First-principles data

DFT (PBE) gives RbMnF₄ (No. 140) a calculated bandgap of 2.83 eV.

When BaBi2O6 (P-31m) is measured, the optical gap is 2.6 eV (diffuse reflectance). G0W0 from r²SCAN gives BaBi2O6 (P-31m) (start: r²SCAN) a smallest direct energy gap from single-shot GW with r²SCAN orbitals and eigenvalues of 3.25 eV and a direct QP gap minus fundamental QP gap (G_0W_0 from r2SCAN) of 0.07 eV.

the Wannier-Mott model (on r²SCAN's masses and permittivity) gives LiBaP (P-6m2) a calculated excitonic binding energy entering the optical bandgap of 0.03 eV.

r²SCAN+U predicts that NiZrF₆ (No. 148) has a maximum on-site magnetic moment of 1.77 Bohr magnetons, a saturation magnetic polarisation J_s of 0.00 T and an energetic preference for ferromagnetism over the lowest-lying alternative ordering of -1 meV per magnetic atom.

PBE0 predicts that CsRb₃Cl₄ (No. 229) has a ΔE_f of -2.04 eV per atom.

Experiment gives LaTe (Fm-3m) a density of 6.68 g/cm³ (cubic, theoretical density). r2SCAN meta-GGA predicts that rock-salt LaTe (No. 225) has a density ρ of 6.46 g cm⁻³, an E_coh of 4.94 eV per atom and a N(E_F) of 0.71 per eV per atom.

r2SCAN meta-GGA gives Gd₆PdAl₃ (No. 71) a magnetic moment of 4.83 μ_B/atom.

r²SCAN+U predicts that Li2FeO3 (C2/m) has a ΔE_f of -1.86 eV per atom.

DFT (PBE) predicts that PbSi₂O₅ (No. 31) has a volume of 16.0 Å³ per atom.

r2SCAN meta-GGA predicts that LuPdAl (No. 194) has a ΔE_f of -0.82 eV per atom.

r2SCAN meta-GGA gives LiLaAu₂ (No. 225) a magnetic moment of 0.00 μ_B/atom.

r²SCANh gives BaZnOS (Cmcm) a magnetic moment of 0.00 μ_B/atom.

HSE06 hybrid DFT predicts that TlLa₂Cl₇ (No. 12) has a volume of 26.9 Å³ per atom.

r2SCAN meta-GGA gives BaMgZnN2 (P-3m1) a density ρ of 5.60 g cm⁻³, a ΔE vs. competing phases of 120 meV/atom and an E_coh of 3.51 eV per atom.

r²SCAN+rVV10 predicts that Hf4SiAsTe3 (R3m) has a density ρ of 9.30 g cm⁻³, a ΔE vs. competing phases of 84 meV/atom, an E_coh of 5.59 eV per atom and a N(E_F) of 0.48 per eV per atom.

r²SCAN+rVV10 gives CsVOF₃ (No. 90) a density ρ of 4.51 g cm⁻³ and an E_coh of 4.97 eV per atom.

r2SCAN meta-GGA predicts that BaMgTi2O6 (R3) has a density ρ of 4.90 g cm⁻³, a ΔE vs. competing phases of 131 meV/atom and an E_coh of 6.21 eV per atom.

r²SCAN+U+rVV10 predicts that MnGe3O7 (R-3) has a density ρ of 5.31 g cm⁻³ and a ΔE vs. competing phases of 108 meV/atom.

r2SCAN meta-GGA gives CaFeVO5 (C2/c) a volume of 12.2 Å³ per atom.

As measured, ZrNi3 (P63/mmc) has a volume of 13.27 Å³/atom (diffraction). DFT (PBE) gives ZrNi₃ (No. 166) a volume of 13.2 Å³ per atom.

r2SCAN meta-GGA predicts that LiMnCrCl6 (R3) has a volume of 21.4 Å³ per atom.

HSE06 hybrid DFT predicts that LiCaAgC₄ (No. 1) has a calculated bandgap of 4.02 eV.

r2SCAN meta-GGA predicts that NaBaSb (No. 62) has a calculated bandgap of 1.25 eV.

r²SCAN+U gives Sr2FeCrO6 (P1) a volume of 11.6 Å³ per atom.

r2SCAN meta-GGA predicts that MgMnS₂ (No. 166) has a magnetic moment of 0.00 μ_B/atom.

r2SCAN meta-GGA gives Ca2CrRuO6 (P21/c) a ΔE_f of -2.40 eV per atom.

HSEsol predicts that KLiTe (No. 129) has a magnetic moment of 0.00 μ_B/atom.

r2SCAN meta-GGA predicts that CsLiCd3O4 (Cm) (gap: HSE06, wavelength: 450, thickness: 500) has a calculated Kane energy at the minimum direct band gap of 0.09 eV.

r2SCAN meta-GGA gives Si₂N₃H₃F₂ (No. 43) a magnetic moment of 0.00 μ_B/atom.

r²SCAN+rVV10 gives KCuZnAs₄ (No. 119) a volume of 23.3 Å³ per atom.

r2SCAN meta-GGA predicts that CaEr6Rh2Po2 (Imm2) (remark: 4f levels left out) has a calculated bandgap of 0.00 eV.

r²SCAN+rVV10 predicts that BaLaAgTe₃ (No. 63) has a ΔE_f of -1.56 eV per atom.